With RPBE, we obtain for Rb2CuVS4 in Fddd, No. 70 an atomic volume of 30.7 Å^3/atom. In the lab, it shows a volume of 26.55 Å³/atom (293 K, diffraction).

Calculations on Ti2InC MAX phase with vdW-DF3-opt2 yield an orientation-averaged shear modulus G of 102 GPa, a Young's modulus of a randomly oriented polycrystal of 244 GPa, an orientation-averaged Poisson's ratio of 0.200, a c11 of 295 GPa, a c12 of 70.6 GPa and a c13 of 59.6 GPa.